Computed values

compound	symmetry	case	theory	remark	result	lab value
CuAlTe2	R-3m	-	GGA-PBE	-	lowest zone-center optical phonon frequency (negative if imaginary) 46.04 1/cm	-
tin monosulfide (SnS)	-	2D form, uniaxial Δa/a0 = +3.2% at fixed transverse dimensions, with a the shortest lattice vector	PET-OMat-S (machine-learned potential)	-	lowest zone-center optical phonon frequency (negative if imaginary) 49.99 1/cm	-
ZnSn2GeO4	Cm	+1.2% biaxial strain in the (100) plane	HSE06@PBE	-	calculated smallest direct gap 2.610 eV	-
GaIr2Sb	P-6m2, No. 187	-	GGA-PBEsol	-	density of states N(E) averaged over approximately EF ± 0.2 eV 0.382 states/eV per atom; avg. Fermi velocity vF 7.593 10⁵ m/s	-
AgAuPt2	P2/m, No. 10	-	PET-MAD-S 1.6 (machine-learned potential)	without LO-TO splitting	highest optical phonon frequency at Γ 199 1/cm	-
ordered GaP0.75Sb0.25	Amm2, No. 38	ε_[100] = +0.5%, uniaxial	LAK	-	average volume per atom 23.3 A^3/atom	-
AlAsGaSb	R3m, No. 160	+2% (0001) biaxial strain, out-of-plane dimension fixed	GGA-PBE	-	calculated bandgap energy 0.00 eV	-
Ti3Hf2C2N3	I4/mmm	-	GGA-PBE	-	average volume per atom 10.9 A^3/atom	-
NaCl-type lanthanum monoselenide	-	-	GGA-PBEsol	-	average volume per atom 27.3 A^3/atom	volume 27.65 Å³/atom (diffraction)
Pt2TlZn	P4/mmm, No. 123	keeping the Pt2CdZn lattice	vdW-DF	-	density of states N(E) averaged over approximately EF ± 0.2 eV 0.386 states/eV per atom; avg. Fermi velocity vF 6.063 10⁵ m/s	-
BaV3O7	Pmmn	-	r²SCAN	-	total magnetic moment per atom 0.27 μB per atom	-
CoMnNi6	P4/mmm, No. 123	ε_[110] = -3%, uniaxial	PET-OMat-S (machine-learned potential)	-	strain energy Es 8.695 meV atom⁻¹; uniaxial stress (+ tensile, − compressive) -8.919 GPa	-